Computed values

MACE-MPA-0 (machine-learned potential) run on NaLiSc2Hf4O12 [Pm] finished: volume = 11.9 Å³/atom
PBE run on ordered Cd0.5Hg0.5Se [P-4m2, no. 115], biaxially strained by -4.5% in the (001) plane finished: volume = 29.4 Å³/atom
PBEsol run on α-cesium fluorosulfite, biaxially strained by -3% in the (001) plane finished: volume = 21.2 Å³/atom
PBEsol run on Ga2AlAs3 [Imm2], +2% biaxial strain in the (001) plane finished: volume = 23.2 Å³/atom
PBEsol run on MoW2S9 [Cmmm], at 1 GPa finished: volume = 26.9 Å³/atom
SevenNet-0+D3(BJ) (machine-learned potential) run on K2PdCl6 [Fm-3m] finished: volume = 24.9 Å³/atom; vs experiment: volume 24.86 Å³/atom (diffraction)
PBEsol run on CIn2O [R-3m, no. 166] finished: volume = 13.4 Å³/atom
PBEsol run on Ga2AlN3 [P3m1], +1.5% biaxial strain in the (0001) plane finished: volume = 11.3 Å³/atom
r2SCAN run on thortveitite-type magnesium pyroarsenate, +2% strain applied along the [100] axis finished: volume = 11.9 Å³/atom; vs experiment: unstrained Mg2As2O7 (C2/m): volume 11.77 Å³/atom (diffraction)
r2SCAN run on GaBC [P-6m2] finished: volume = 10.8 Å³/atom
PBE run on ordered W0.75Mo0.25O3 [P4, no. 75], biaxially strained by +1.5% in the (001) plane finished: volume = 14.5 Å³/atom
GFN1-xTB (tight binding) run on ordered Ga0.5Al0.5P0.75As0.25 [Cm, no. 8], +0.5% strain applied along the [001] axis finished: volume = 22.1 Å³/atom
MACE-MPA-0 (machine-learned potential) run on BiVO3 [P4mm] finished: volume = 13.1 Å³/atom
PET-OMAD-S+D3(BJ) (machine-learned potential) run on ordered Ga0.75Al0.25P0.75As0.25 [Cm, no. 8], biaxially strained by +2.4% in the (001) plane finished: volume = 20.7 Å³/atom
PET-OMat-S+D3(BJ) (machine-learned potential) run on CdCl2-type NiCl2 [R-3m], at 4.5 GPa finished: volume = 17.2 Å³/atom; vs experiment: NiCl2 (R-3m) at ambient pressure: volume 20.31 Å³/atom (diffraction)
PBEsol run on ordered GeTe0.5S0.5 [P4/mmm, no. 123] finished: volume = 22.7 Å³/atom